Simulation summary

FeRu3 in P63/mmc, (0001) surface, 6.2 Å film by DFT-LDA (remark: doubtful) → near-Fermi-level density of states (DOS, window half-width ≈ 0.2 eV) 1.150 states/eV per atom
Au2AgSn in Cmcm, (001) surface, 9.8 Å film by DFT-LDA (remark: doubtful) → near-Fermi-level density of states (DOS, window half-width ≈ 0.2 eV) 0.353 states/eV per atom
TiMoN$_{2}$ (titanium molybdenum nitride) in P$\bar{3}$m1, (10$\bar{1}$0) face, 7.4 Å slab by DFT (PBEsol) → near-Fermi-level density of states (DOS, window half-width ≈ 0.2 eV) 0.560 states/eV per atom
TiSi (titanium silicide), (010)-oriented slab, ~13 Å thick, outermost Ti replaced by Ta by LDA (VWN) → near-Fermi-level density of states (DOS, window half-width ≈ 0.2 eV) 0.699 states/eV per atom
TlGaSeTe in P63mc, sheet, 2 layers by PBE+D3(BJ) → near-Fermi-level density of states (DOS, window half-width ≈ 0.2 eV) 0.100 states/eV per atom
ZrTiGe$_{2}$Si$_{2}$ in C2, (100) face, 8.8 Å slab by DFT (PBE) → near-Fermi-level density of states (DOS, window half-width ≈ 0.2 eV) 0.514 states/eV per atom
TiTaC2 in R-3m, (11-20) surface, 4.6 Å film by DFT (PBEsol) → near-Fermi-level density of states (DOS, window half-width ≈ 0.2 eV) 0.506 states/eV per atom
CsCl-type RhAl, (110) face, 17.0 Å slab by DFT (PBEsol) → near-Fermi-level density of states (DOS, window half-width ≈ 0.2 eV) 0.305 states/eV per atom
intermetallic NiCu in C2/m, (001) face, 12.6 Å slab by AM05 → near-Fermi-level density of states (DOS, window half-width ≈ 0.2 eV) 1.186 states/eV per atom
TiNiSi2, (100) film, about 8 Å thick (on the ordered crystal's own axes), with Zr for the outermost Ti by DFT (PBE) → near-Fermi-level density of states (DOS, window half-width ≈ 0.2 eV) 0.393 states/eV per atom
HfTiSi$_{2}$ (hafnium titanium silicide) in Pmc2$_{1}$, (010) face, 15.4 Å slab by DFT (PBE) → near-Fermi-level density of states (DOS, window half-width ≈ 0.2 eV) 0.628 states/eV per atom
Cr$_{2}$AlAs (chromium aluminum arsenide) in P2$_{1}$, (100) face, 4.7 Å slab by DFT (PBEsol) (remark: doubtful) → near-Fermi-level density of states (DOS, window half-width ≈ 0.2 eV) 0.623 states/eV per atom, maximum local spin moment 0.000 μB
intermetallic RhCo in R$\bar{3}$m, (10$\bar{1}$0) face, 6.0 Å slab by DFT (PBEsol) → near-Fermi-level density of states (DOS, window half-width ≈ 0.2 eV) 1.683 states/eV per atom, electron spin polarization in an energy window around E$_{F}$ -22.95 %, maximum local spin moment 1.915 μB
Janus PtSSe in P3m1, sheet, 4 layers by DFT-LDA (remark: doubtful) → near-Fermi-level density of states (DOS, window half-width ≈ 0.2 eV) 0.154 states/eV per atom
TeS$_{3}$ in Im$\bar{3}$m by DFT (PBE) → near-Fermi-level density of states (DOS, window half-width ≈ 0.2 eV) 0.611 states/eV per atom
Ti$_{2}$SiGe, (100)-oriented slab, approximately 7 Å thick, indexed in the ordered unit cell, with Nb on the outermost Ti sites by DFT (PBEsol) → near-Fermi-level density of states (DOS, window half-width ≈ 0.2 eV) 0.720 states/eV per atom
Nb, (111) face, 9.4 Å slab by optB88-vdW → near-Fermi-level density of states (DOS, window half-width ≈ 0.2 eV) 1.378 states/eV per atom
MgNi2P in Pnma, (100) surface, 9.6 Å film by r2SCAN meta-GGA → near-Fermi-level density of states (DOS, window half-width ≈ 0.2 eV) 0.385 states/eV per atom
Ti$_{2}$ZnSi (titanium zinc silicide) in Pmmm, (110) face, 9.0 Å slab by DFT (PBE) → near-Fermi-level density of states (DOS, window half-width ≈ 0.2 eV) 1.063 states/eV per atom
intermetallic CoPt$_{2}$Ni in Pmmm, (110) face, 4.3 Å slab by BLYP → near-Fermi-level density of states (DOS, window half-width ≈ 0.2 eV) 1.522 states/eV per atom, electron spin polarization in an energy window around E$_{F}$ -56.50 %, maximum local spin moment 1.960 μB
TiPtSi$_{2}$ (titanium platinum silicide) in P2$_{1}$/m, (010) face, 3.7 Å slab by DFT (PBEsol) → near-Fermi-level density of states (DOS, window half-width ≈ 0.2 eV) 0.603 states/eV per atom
rutile VO$_{2}$, (001) face, 5.6 Å slab by r2SCAN meta-GGA → near-Fermi-level density of states (DOS, window half-width ≈ 0.2 eV) 0.384 states/eV per atom, electron spin polarization in an energy window around E$_{F}$ 100 %, maximum local spin moment 1.144 μB
orthorhombic MnP in Pnma by DFT-LDA → near-Fermi-level density of states (DOS, window half-width ≈ 0.2 eV) 0.630 states/eV per atom, electron spin polarization in an energy window around E$_{F}$ -31.51 %, maximum local spin moment 1.307 μB [experiment: ordered moment 1.3 μB (for Mn)]
Cu, (111) face, 12.6 Å slab by DFT (PBE) → near-Fermi-level density of states (DOS, window half-width ≈ 0.2 eV) 0.319 states/eV per atom
intermetallic Ca$_{2}$PtZn in Amm2, (010) face, 4.2 Å slab by DFT (PBEsol) → near-Fermi-level density of states (DOS, window half-width ≈ 0.2 eV) 0.364 states/eV per atom
FeNiB$_{2}$ (iron nickel boride) in Amm2 by DFT (PBE) → near-Fermi-level density of states (DOS, window half-width ≈ 0.2 eV) 0.389 states/eV per atom, Fermi-surface average of v$_{F}$ 3.426 10⁵ m/s, electron spin polarization in an energy window around E$_{F}$ 9.53 %, maximum local spin moment 1.192 μB
TaNbC2 in P-6m2, (11-20) surface, 9.3 Å film by DFT (PBE) → near-Fermi-level density of states (DOS, window half-width ≈ 0.2 eV) 0.655 states/eV per atom
W$_{3}$Ge$_{2}$Si$_{4}$ in C2/m, (001) face, 18.0 Å slab by DFT (PBE) → near-Fermi-level density of states (DOS, window half-width ≈ 0.2 eV) 0.390 states/eV per atom
TiSe (titanium selenide) in Pnma by DFT (PBEsol) → near-Fermi-level density of states (DOS, window half-width ≈ 0.2 eV) 0.537 states/eV per atom
Heusler MnNi2Ge in Fm-3m, (110) surface, 6.2 Å film by DFT (PBE) → near-Fermi-level density of states (DOS, window half-width ≈ 0.2 eV) 0.604 states/eV per atom, electron spin polarization in an energy window around E$_{F}$ -9.01 %, maximum local spin moment 3.679 μB
Ni3Fe in I4/mmm, (100) surface, 5.2 Å film by DFT (PBEsol) → near-Fermi-level density of states (DOS, window half-width ≈ 0.2 eV) 1.165 states/eV per atom, electron spin polarization in an energy window around E$_{F}$ -72.10 %, maximum local spin moment 2.974 μB
intermetallic MgPb, (100)-oriented slab, approximately 11 Å thick, indexed in the ordered unit cell, with In on the outermost Mg sites by WC → near-Fermi-level density of states (DOS, window half-width ≈ 0.2 eV) 0.415 states/eV per atom